DFT results

Crystal	Space group	System	Method	Remark	Result	experiment
O6 Re1 W1	Pmma, orthorhombic	-	PBE	-	D(E) averaged from about 0.4 eV below to about 0.4 eV above E_F 0.133 states/eV per atom	-
Se5 Ta1 V1	I4mm, tetragonal	2 GPa	PET-MAD-S 1.6 (machine-learned potential)	-	V/N 35.1 Å³/atom	-
bcc titanium	-	-	AM05	-	D(E) averaged from about 0.2 eV below to about 0.2 eV above E_F 2.192 states/eV per atom; ⟨v_F⟩ 3.076 10⁵ m/s	-
InGa4As5	R3m	-	PET-OMat-S (machine-learned potential)	without LO-TO splitting	highest phonon wavenumber at q = 0 (without LO–TO splitting) 255 cm-1	-
NaTiNBr	R3m	-	PBEsol	-	⟨v_F⟩ 1.619 10⁵ m/s; largest local magnetic moment (spin contribution) 0.563 μ_B	-
zinc-blende mercuric selenide	-	-	r2SCAN	-	ν_VRH 0.374; aggregate compressional wave velocity V_P 2.953 km s⁻¹; transverse acoustic velocity v_T in polycrystalline form 1.325 km s⁻¹; Θ_D (elastic) 143.7 K	Poisson's ratio 0.361 (isotropic average of measured elastic constants), Debye temperature 151 K (zincblende, from elastic constants, low-temperature limit)
Ge5 Si7	Cm, monoclinic	-	Tersoff (force field)	-	Θ_D (elastic) 463.9 K	-
In4Al4NP7	Cm	-	PBE	-	E_form -0.36 eV/atom	-
Au1 Cd1 Ge8	Cmmm, orthorhombic	-	PET-OMat-S (machine-learned potential)	-	V/N 21.7 Å³/atom	-
As1 In6 P5	P3m1, trigonal	-	GFN1-xTB (tight binding)	-	V/N 26.8 Å³/atom	-
Sr2TiZrO6	P4/mmm	at 2 GPa	PBEsol	-	volume strain ε_V -1.107 %	-
Hg1 Mn1 Te2	P-4m2, tetragonal	-	PBEsol	-	magnetization M 0.00 μB per atom	-
Al2 C3 Ta5	R-3m, rhombohedral	-	PBE	doubtful: it includes the strain energy of another functional's geometry	E_form -0.60 eV/atom	-
As1 Li1 Rh2	Fm-3m, cubic	3 GPa	r2SCAN	without LO-TO splitting	highest phonon wavenumber at q = 0 (without LO–TO splitting) 441 cm-1	-
Pd1 Pt1 Si1	P-62m, hexagonal	(0001) in-plane biaxial strain of -0.5%	SevenNet-l3i5 (machine-learned potential)	-	lowest optical phonon frequency at Γ (imaginary shown as negative) 35.99 cm-1	-
Co1 Ni1 Ru1 Si6	P3m1, trigonal	(0001) in-plane biaxial strain of +0.75%	PBE	-	out-of-plane strain ε_⊥ for the (0001) orientation -0.678 %	-
MoNiSi	F-43m	-	r2SCAN	without LO-TO splitting	highest phonon wavenumber at q = 0 (without LO–TO splitting) 292 cm-1	-
cubic BaSnO3	Pm-3m	started as Pm-3m	PBE	-	E_form -2.17 eV/atom	-
tetragonal AgI	P4/nmm	-	PBE+D3(BJ)	doubtful	orientationally averaged electronic relative permittivity ε_r,∞ 5.968	AgI (zincblende, F-43m): electronic permittivity 4.9
Al5PAsSb3	R3m	-	r2SCAN	-	harmonic mean of the directional hole effective masses 0.246 m_0	-
Ag2 Al4 Cu3 Ni3	P3m1, trigonal	-	MACE-MPA-0 (machine-learned potential)	-	V/N 13.4 Å³/atom	-
Ca1 O6 Pb1 Ti2	P4/mmm, tetragonal	2 GPa	PBEsol	-	lattice parameter a 3.866 Å; length of lattice vector c 7.742 Å; mass density 6.298 g/cc; mean distance to the closest neighbouring atom 2.081 Å; shortest Ti nearest-neighbour distance 1.897 Å; d_max from Ti to its first coordination shell 1.974 Å	-
Ag1 Al1 As2 P2	C2, monoclinic	1.5 GPa	PBEsol	without LO-TO splitting	highest phonon wavenumber at q = 0 (without LO–TO splitting) 406 cm-1	-
Ge1 Ni3 Pt1 Si3	Pm, monoclinic	(001) in-plane biaxial strain of +2.4%	PBE	-	d_max from Si to its first coordination shell 2.799 Å; out-of-plane strain ε_⊥ for the (001) orientation -2.548 %	-